{"formula": "Ir4Cu3", "sg": "R3", "case": "at 5 GPa", "xc": "DFT-PBEsol", "volume [Å^3/atom]": 12.8}
{"formula": "RbCsMgCl4", "sg": "I4mm", "xc": "DFT-r2SCAN", "remark": "without LO-TO splitting", "highest-frequency Γ mode without LO–TO splitting [cm^-1]": 262}
{"formula": "IrRhCdGa", "sg": "F-43m", "xc": "DFT-PBEsol", "frequency of the lowest Γ-point optical mode (negative values denote imaginary frequencies) [cm^-1]": 142.2}
{"formula": "Sr2GeO4", "sg": "Fddd", "xc": "PBEsol+D3(BJ)", "remark": "doubtful: it includes the strain energy of another functional's geometry", "E_f [eV atom⁻¹]": -2.68}
{"formula": "ZnGa2O4 spinel", "case": "+1.5% [110] uniaxial strain", "xc": "DFT-r2SCAN", "volume [Å^3/atom]": 10.4}
{"formula": "Ta2O5", "sg": "Pmmn", "xc": "optB88-vdW", "volume [Å^3/atom]": 14.1, "lab value": "Ta2O5 (Pmmm): volume 12.73 Å³/atom (diffraction)"}
{"formula": "BeHgZn2S4", "sg": "R3m", "case": "-0.75% [1-100] uniaxial strain", "xc": "DFT-r2SCAN", "volume [Å^3/atom]": 19.6}
{"formula": "TiMoSSe3", "sg": "P3m1", "xc": "DFT-PBEsol", "near-Fermi-level density of states (DOS, window half-width ≈ 0.2 eV) [states/eV per atom]": 0.322}
{"formula": "La3Ag", "sg": "P4/mmm", "xc": "DFT-HSE06", "remark": "doubtful: it includes the strain energy of another functional's geometry", "E_f [eV atom⁻¹]": -0.11}
{"formula": "SrGaAlTeSe3", "sg": "Aem2", "case": "using the SrInAlTeSe3 cell parameters", "xc": "DFT-PBEsol", "computed band gap [eV]": 1.04}
{"formula": "Ba3HfTi2O9", "sg": "P-3m1", "xc": "HISS+SOC", "computed band gap [eV]": 4.37}
{"formula": "PbRuTeO6", "sg": "P312", "xc": "vdW-DF2", "largest local magnetic moment (spin contribution) [μ_B]": 1.443}